With PBEsol, we obtain for CsRbGeBr3Cl [I4mm] a V/N of 35.8 Å³ per atom.
Calculations on InTlK2Br4 [P2/m, no. 10] with PBEsol yield a V/N of 35.2 Å³ per atom.
Calculations on CoV5 [P2/m, no. 10] with HSEsol yield a V/N of 12.0 Å³ per atom.
With HSE06, we obtain for AlGa2Zr [I-4m2, no. 119] a V/N of 17.3 Å³ per atom.
With r2SCAN, we obtain for NbCaSbO6 [Cm, no. 8] a V/N of 13.8 Å³ per atom.
With r2SCAN+rVV10, we obtain for InGaBaS4 [P4/nbm, no. 125] a V/N of 26.2 Å³ per atom.
Calculations on MgCa2BaO [P4/mmm, no. 123] with r2SCAN yield a V/N of 27.8 Å³ per atom.
Calculations on Zr3C2 [R3m, no. 160] with r2SCAN yield a V/N of 15.8 Å³ per atom.
With r2SCAN+SOC, we obtain for Ti5MoN6 [P-3m1] a V/N of 9.6 Å³ per atom.
With HSE06, we obtain for Zr2Ti2GeSi [P4mm] (-1% biaxial strain in the (001) plane) a V/N of 17.5 Å³ per atom.
Calculations on BaPBiO6 [P312, no. 149] with r2SCAN+D3(BJ)-ATM yield a V/N of 14.5 Å³ per atom.
With r2SCAN, we obtain for TaSc4Mg3 [P4/mmm, no. 123] a V/N of 22.6 Å³ per atom.
With r2SCAN, we obtain for Zn2Cu [P4/nmm] (-1.2% biaxial strain in the (001) plane) a V/N of 13.0 Å³ per atom.
Calculations on Pt3Rh [Pmmm, no. 47] with PET-MAD-S 1.6 (machine-learned potential) yield a V/N of 15.0 Å³ per atom.
With PET-MAD-S 1.6 (machine-learned potential), we obtain for Al4PAs2Sb [Pmm2, no. 25] a V/N of 23.8 Å³ per atom.
Calculations on NaTlSe2 [R-3m] with PBEsol yield a V/N of 25.0 Å³ per atom.
With r2SCANh, we obtain for CaCuTeF [P4/nmm] a V/N of 18.8 Å³ per atom.
With MS-B86bl, we obtain for Mg4AgRb3Sb4 [I4mm, no. 107] a V/N of 34.8 Å³ per atom.
With HISS, we obtain for Cd2HgZnTe4 [Pm] a V/N of 33.1 Å³ per atom.
Calculations on TiHfO4 [I41/a] with MS1 yield a V/N of 10.6 Å³ per atom.
Calculations on SnPb5S5Se [P3m1, no. 156] (+1.2% biaxial strain in the (0001) plane) with PBEsol yield a V/N of 26.1 Å³ per atom.
With r2SCAN, we obtain for CuBaO2 [Cmcm, no. 63] a V/N of 16.2 Å³ per atom.
Calculations on AgFrF5 [C2/m, no. 12] (-1% biaxial strain in the (010) plane) with r2SCAN yield a V/N of 18.3 Å³ per atom.
With HSE06, we obtain for Sr2K2NiO2Te2 [I4/mmm] (remark: not the ground state) a V/N of 23.7 Å³ per atom.
With vdW-DF-cx, we obtain for Hf2ZrCN2 [I4mm] a V/N of 11.9 Å³ per atom.
With PBEsol, we obtain for Y2InCu3O6 [C2/m] a V/N of 14.6 Å³ per atom.
With PBEsol+D3(BJ), we obtain for Zn3Ca2 [P-3m1, no. 164] a V/N of 23.3 Å³ per atom.
With HSE06, we obtain for SnPb3O [Pm-3m, no. 221] a V/N of 25.5 Å³ per atom.
With HISS, we obtain for Al5N2P3 [R3m, no. 160] (-0.8% uniaxial strain along [11-20]) a V/N of 15.8 Å³ per atom.
Calculations on SnMgLi2Se4 [P2/m, no. 10] with PET-OMat-S (machine-learned potential) yield a V/N of 21.4 Å³ per atom.
With r2SCAN+SOC, we obtain for Nb3B4 [Immm, no. 71] (-2.4% biaxial strain in the (100) plane) a V/N of 10.1 Å³ per atom. When unstrained Nb3B4 (Immm) is measured, the volume is 10.97 Å³/atom (diffraction).
Calculations on Al2Mo3Ru3 [R32, no. 155] with LDA yield a V/N of 14.0 Å³ per atom.